First-principles data

Q: What does PBE0 give for cubic perovskite thallium manganese chloride?
A: The computed minimum direct energy gap is 5.91 eV.

When BiSI (Pnma) is measured, the smallest direct gap is 1.63 eV (room-temperature photoluminescence peak).
Task: estimate the r²SCAN0 result for demicheleite-(I) (bismuth sulfoiodide).
Answer: computed minimum direct energy gap 3.50 eV

Experimentally, AgAlSe2 (I-42d) has a band gap of 2.7 eV (powder, diffuse reflectance).
Task: estimate the DD-r²SCANH with spin-orbit coupling result for chalcopyrite silver aluminium selenide (using the r²SCAN-relaxed structure).
Answer: computed minimum direct energy gap 2.72 eV

Q: What does vdW-DF3-opt2 give for chromium(II) fluoride (P2_1/c, monoclinic)?
A: The computed minimum direct energy gap is 1.09 eV.